First-principles data

Q: What does PBEsol give for fluorite CdF2 [Fm-3m] (at 2.5 GPa)?
A: The volume is 12.8 Å³ per atom.
Experiment gives CdF2 (Fm-3m) at ambient pressure a volume of 13.03 Å³/atom (diffraction).

Task: estimate the HSE06@PBE result for cubic potassium tantalate (-3.6% equibiaxial strain in (001)).
Answer: calculated smallest direct gap 4.587 eV
In the lab, unstrained KTaO3 (Pm-3m) shows a smallest direct gap of 4.15 eV (295 K, spectroscopic ellipsometry).

Q: What does GW (G₀W₀@PBE) give for anatase titanium dioxide [I41/amd] (at a pressure of 5 GPa)?
A: The calculated smallest direct gap is 3.994 eV.
As measured, TiO2 (anatase, I41/amd) at ambient pressure has a smallest direct gap of 3.5 eV.

Q: What does PET-OMAD-S+D3(BJ) (machine-learned potential) give for Be2C [Fm-3m] (+0.8% uniaxial strain along [111])?
A: The volume is 6.5 Å³ per atom.
As measured, unstrained Be2C (Fm-3m) has a volume of 6.77 Å³/atom (diffraction).

Task: estimate the PBE result for TiSiC2 [P-4m2] (remark: without LO-TO splitting).
Answer: highest zone-center phonon frequency 802 cm⁻¹

Q: What does PBEsol give for HgCd2S3 [P3m1]?
A: The volume is 25.0 Å³ per atom.

Q: What does PBEsol+D3(BJ) give for Sr3MgO4 [Pm-3m]?
A: The bulk modulus is 108 GPa.

Task: estimate the LDA result for β-yttrium disilicate.
Answer: volume 12.6 Å³ per atom
Experiment gives it a volume of 12.91 Å³/atom (100 K, diffraction).

Task: estimate the PBEsol result for ordered NaI0.5Br0.5 [P4/mmm].
Answer: bulk modulus 19 GPa

Task: estimate the r2SCAN result for InAuPdAg [P3m1].
Answer: density of states within about 0.2 eV of the Fermi level 0.285 states/eV per atom, mean Fermi velocity 9.153 10⁵ m/s, Drude plasma energy (mean over directions) 6.243 eV, Drude plasma energy (in the basal plane) 6.330 eV, Drude plasma energy (along c) 6.065 eV and resistivity times mean free path, ρλ (mean over directions) 13.42 10⁻¹⁶ Ω m²

Task: estimate the PBEsol result for HfRhCoAl [P4mm].
Answer: lowest optical phonon at the zone centre (negative if imaginary) 134.4 cm⁻¹, resistivity from phonons at 300 K (in the basal plane) 21.99 μΩ cm, resistivity from phonons at 300 K (along c) 41.44 μΩ cm and electrons' mean free path at 300 K 8.664 nm

Task: estimate the GFN1-xTB (tight binding) result for wurtzite GaN [P63mc] (-2.25% biaxial strain in the (0001) plane).
Answer: energy relative to the unstrained cell 9.207 meV/atom and mean in-plane stress, positive in tension -5.228 GPa

Task: estimate the AM05 result for YGa2 [P6/mmm] (+2.4% biaxial strain in the (0001) plane).
Answer: density of states within about 0.2 eV of the Fermi level 0.470 states/eV per atom, mean Fermi velocity 6.050 10⁵ m/s, energy relative to the unstrained cell 5.731 meV/atom and mean in-plane stress, positive in tension 0.774 GPa

Q: What does r2SCAN give for NiAs-type PtSn?
A: The resistivity at 300 K is 7.6 μΩ cm.

Task: estimate the PBEsol result for hcp silver [P63/mmc].
Answer: bulk modulus 119 GPa
When Ag (Fm-3m) is measured, the bulk modulus is 103 GPa (isotropic).

Task: estimate the GFN1-xTB (tight binding) result for ordered Ge0.5Si0.5C [R3m] (+0.8% equibiaxial strain in (0001)).
Answer: mean electron effective mass 0.35 electron masses

Task: estimate the PBE result for L12 HfIr3 (+1.2% equibiaxial strain in (001)).
Answer: density of states within about 0.2 eV of the Fermi level 0.680 states/eV per atom and mean Fermi velocity 5.067 10⁵ m/s

Q: What does LAK give for marcasite iron disulfide [Pnnm] (under uniaxial strain of +1.5% in the [001] direction)?
A: The calculated band gap is 1.48 eV.

Task: estimate the PBEsol result for tantalum phosphide [P63/mmc] (in the VP lattice).
Answer: resistivity from phonons at 300 K (in the basal plane) 16.89 μΩ cm, resistivity from phonons at 300 K (along c) 13.40 μΩ cm and electrons' mean free path at 300 K 12.37 nm
Experimentally, unstrained TaP (I41md) has a resistivity of 77.98 μΩ cm (single crystal, in the basal plane, 300 K, dc transport in a PPMS).

Q: What does PBEsol give for ZnTe [F-43m]?
A: The volume is 27.9 Å³ per atom.
Experimentally, ZnTe (F-43m) has a volume of 28.22 Å³/atom (diffraction).

Task: estimate the HSE06 result for HgBr2 [R-3m].
Answer: calculated band gap 2.37 eV
Experimentally, HgBr2 (Cmc21) has a band gap of 3.5 eV (end member of Hg(Br,I)2 series).

Task: estimate the PBEsol result for ordered Ga0.5In0.5N [P3m1].
Answer: lowest optical phonon at the zone centre (negative if imaginary) 64.06 cm⁻¹, mean lattice thermal conductivity at 300 K 58.16 W/(m K), lattice thermal conductivity across the c axis at 300 K 67.86 W/(m K), lattice thermal conductivity along the c axis at 300 K 38.76 W/(m K) and mean lattice thermal conductivity at 300 K with a single isotope of each element 60.80 W/(m K)

Q: What does HSEsol give for TiSi2C3 [I-4m2] (+1% equibiaxial strain in (001))?
A: The calculated smallest direct gap is 1.652 eV.

Task: estimate the r2SCAN+rVV10 result for silicon carbide [Imm2].
Answer: volume 11.2 Å³ per atom
Experimentally, SiC (R3m) has a volume of 10.33 Å³/atom (diffraction).